Task: estimate the DFT (PBEsol) result for dilithium carbonate [C2/m, no. 12].
Answer: lattice constant a 8.466 Å, lattice constant b 4.872 Å, lattice constant c 5.306 Å, density 2.306 g/cm³, mean distance to the nearest neighbour 1.545 Å and β of the conventional cell 103.5 °
As measured, Li2CO3 (monoclinic, C2/c) has a density of 2.11 g/cm³.

Task: estimate the DFT (PBE) result for a two-dimensional crystal of MnBiSbTe4.
Answer: lattice constant a 4.304 Å, mean distance to the nearest neighbour 2.979 Å and height between the outermost atoms 10.79 Å

Task: estimate the DFT (PBE) result for MgMnSe2 [P-4m2, no. 115] (at 1.5 GPa).
Answer: lattice constant a 4.134 Å, lattice constant c 5.852 Å, density 3.939 g/cm³, mean distance to the nearest neighbour 2.517 Å, shortest distance from Se to its first shell of neighbours 2.501 Å and longest distance from Se to its first shell of neighbours 2.564 Å

Task: estimate the DFT (PBE) result for Li2ZrMoO6 [R3].
Answer: lattice constant a 5.223 Å, lattice constant c 14.03 Å, density 4.465 g/cm³, mean distance to the nearest neighbour 1.946 Å, shortest distance from Li to its first shell of neighbours 2.011 Å and longest distance from Li to its first shell of neighbours 2.169 Å

Q: What does PBE+D3(BJ) give for ordered GaSe0.25S0.75 [P3m1, no. 156] (+0.75% biaxial strain in the (0001) plane)?
A: The lattice constant a is 3.676 Å, the lattice constant c is 15.51 Å, the density is 4.152 g/cm³, the mean distance to the nearest neighbour is 2.394 Å, the shortest distance from S to its first shell of neighbours is 2.373 Å and the longest distance from S to its first shell of neighbours is 2.376 Å.

Q: What does DFT (PBE) give for GeBiGaS4 [I-4m2, no. 119] (at 1 GPa)?
A: The lattice constant a is 5.444 Å, the lattice constant c is 10.40 Å, the density is 5.167 g/cm³, the mean distance to the nearest neighbour is 2.575 Å, the shortest distance from S to its first shell of neighbours is 2.375 Å and the longest distance from S to its first shell of neighbours is 2.729 Å.

Task: estimate the PBE+D3(BJ) result for SnZnO2 [P4mm, no. 99].
Answer: lattice constant a 3.888 Å, lattice constant c 4.437 Å, density 5.351 g/cm³ and mean distance to the nearest neighbour 2.075 Å

Task: estimate the DFT-LDA result for TaSiC2 [Pm, no. 6].
Answer: lattice constant a 5.655 Å, lattice constant b 3.182 Å, lattice constant c 13.15 Å, density 8.178 g/cm³, mean distance to the nearest neighbour 1.921 Å and β of the conventional cell 91.22 °

Task: estimate the DFT (PBEsol) result for TaNbW2Mo2 [Amm2, no. 38].
Answer: lattice constant a 3.175 Å, lattice constant b 4.521 Å, lattice constant c 13.46 Å, density 14.32 g/cm³, mean distance to the nearest neighbour 2.715 Å and shortest distance from Mo to its first shell of neighbours 2.692 Å

Task: estimate the DFT (PBEsol) result for Zn2Ga3AlO8 [R-3m] (+1.5% biaxial strain in the (0001) plane).
Answer: lattice constant a 5.966 Å, lattice constant c 14.14 Å, density 5.656 g/cm³, mean distance to the nearest neighbour 1.961 Å, shortest distance from O to its first shell of neighbours 1.942 Å and longest distance from O to its first shell of neighbours 2.008 Å

Task: estimate the DFT (PBEsol) result for Mo2Co [Fm-3m, no. 225].
Answer: lattice constant a 5.663 Å, density 9.172 g/cm³, mean distance to the nearest neighbour 2.452 Å, shortest distance from Co to its first shell of neighbours 2.452 Å and longest distance from Co to its first shell of neighbours 2.452 Å

Task: estimate the DFT (PBE) result for TiHfCN [R3m].
Answer: lattice constant a 3.156 Å, lattice constant c 15.41 Å, density 9.458 g/cm³, mean distance to the nearest neighbour 2.209 Å, shortest distance from Ti to its first shell of neighbours 2.179 Å and longest distance from Ti to its first shell of neighbours 2.216 Å

Q: What does DFT (PBEsol) give for theta-aluminum(III) oxide?
A: The lattice constant a is 11.85 Å, the lattice constant b is 2.930 Å, the lattice constant c is 5.656 Å, the density is 3.554 g/cm³, the mean distance to the nearest neighbour is 1.799 Å and the β of the conventional cell is 104.1 °.
In the lab, Al2O3 (C2/m) shows a = 11.795, b = 2.91, c = 5.621 Å (powder, diffraction structure refinement, on the paper's own axes) and a density of 3.56 g/cm³ (θ, monoclinic).

Task: estimate the DFT (PBEsol) result for PdNiGe2 [Pmn21, no. 31] (+1.5% uniaxial strain along [001]).
Answer: lattice constant a 3.427 Å, lattice constant b 5.603 Å, lattice constant c 6.080 Å, density 8.828 g/cm³, mean distance to the nearest neighbour 2.408 Å and shortest distance from Ni to its first shell of neighbours 2.414 Å

Task: estimate the rev-vdW-DF2 result for Sn2Cd2SeTe3 [Pmm2, no. 25] (-1.2% uniaxial strain along [001]).
Answer: lattice constant a 4.344 Å, lattice constant b 12.35 Å, lattice constant c 4.287 Å, density 6.670 g/cm³, mean distance to the nearest neighbour 2.997 Å and shortest distance from Sn to its first shell of neighbours 2.932 Å

Q: What does PBE+D3(BJ) give for 3R-MoSSe [R3m] (at 4 GPa)?
A: The lattice constant a is 3.182 Å, the lattice constant c is 17.66 Å, the density is 6.662 g/cm³, the mean distance to the nearest neighbour is 2.429 Å, the shortest distance from Se to its first shell of neighbours is 2.511 Å and the longest distance from Se to its first shell of neighbours is 2.511 Å.